Computed values

With GFN1-xTB (tight binding), we obtain for titanium dioxide-B (+0.5% [010] uniaxial strain) a volume of 10.6 A^3/atom. Experimentally, unstrained TiO2 (P42/mnm) has a volume of 10.38 Å³/atom (diffraction).

With HSE06 hybrid DFT, we obtain for AgBiOSe [P4/nmm, #129] (+3% biaxial strain parallel to (110)) a theoretical E$_{g}$ of 1.05 eV. Measurements on unstrained AgBiOSe (P4/nmm) find a band gap of 0.96 eV (powder, optical characterization).

Calculations on SrNa$_{2}$SiS$_{3}$Se [Cm, #8] with PET-MAD-S 1.6 (machine-learned potential) yield a lowest optical-branch frequency at the BZ center (negative for an imaginary mode) of 69.79 1/cm.

With DFT (PBEsol), we obtain for Rh$_{7}$Al [Fm-3m, #225] a bulk modulus B$_{0}$ of 274 GPa.